Calculated properties

Compound; Symmetry; Case; measured; Method; Remark; EA [eV]
tetragonal MgPbO2; P4mm; 2D sheet, 1 layer thick; -; rev-vdW-DF2; doubtful; 2.42
PbSnTe2; R-3m; (11-20) surface, 9.0 Å film; -; GGA-PBEsol; -; 3.98
hexagonal InGaS2; P63mc; 2D sheet, 2L; -; DFT-LDA; doubtful; 5.28
orthorhombic CrI2; Cmc21; 2D sheet, 4L; -; r2SCAN+rVV10; doubtful; 4.51
hexagonal Ge3C(11-20) surface; P-6m2; slab thickness = 9.1 Å; -; GGA-PBE; -; 4.32
monoclinic HfSSe; P2/m; 2D sheet, 2L; -; HSE06@PBE; -; 4.89
NaCl-type NaH(110) surface; -; slab thickness = 8.5 Å; -; r²SCAN; -; 0.99
BiSbSeTe2; P21/m; sheet, 1 layer; -; HSEsol; -; 4.45
monoclinic SnSSe; Cm; 2D sheet, 2L; -; PBE+D3(BJ); doubtful; 5.15
beta-Ga2O3(100) surface; C2/m; slab thickness = 18.2 Å; electron affinity = 4 eV (single crystal, (100) face, photoemission spectroscopy); PBE+D3(BJ); -; 5.21
monoclinic In2Ga2Se3Te; Pm; 2D sheet, 2L; -; PBEsol+D3(BJ); doubtful; 4.12
monoclinic Al4As3F3(010) surface; Cm; slab thickness = 4.0 Å; -; HSE06@PBE; -; 3.25
trirutile MgTa2O6(001) surface; -; slab thickness = 9.2 Å; -; GGA-PBEsol; -; 4.99
Si3CGe2; P3m1; (11-20) surface, 3.6 Å film; -; DFT-LDA; -; 4.59
zinc-blende HgSe; F-43m; (110) surface, 15.5 Å film; -; GGA-PBEsol; -; 5.24
Sn2Ge4Se3Te3; Cm; (010) surface, 18.8 Å film; -; HSE06@PBE; -; 3.98
tetragonal GeS2(110) surface; I-42d; slab thickness = 9.8 Å; -; RPBE; -; 4.50
InGaSeTe; -; sheet; -; GGA-PBE; doubtful; 4.53
TiS3; -; 2D sheet; -; r²SCAN; -; 5.04
rock-salt BaSe(001) surface; Fm-3m; slab thickness = 16.4 Å; BaSe (cubic, Fm-3m): electron affinity = 0.95 eV (298 K); PBEsol+SOC; -; 2.53
trigonal Ge2SiC(11-20) surface; P3m1; slab thickness = 8.8 Å; -; r²SCAN; -; 4.65
RbF; -; (001)-oriented film, roughly 11 angstroms thick; -; DFT-LDA; -; 0.92
c-BN(110) surface; -; slab thickness = 5.1 Å; BN (cubic, F-43m): electron affinity = -0.3 eV; GGA-PBEsol; -; 4.02
AlN; -; 2D sheet; -; rVV10; -; 2.67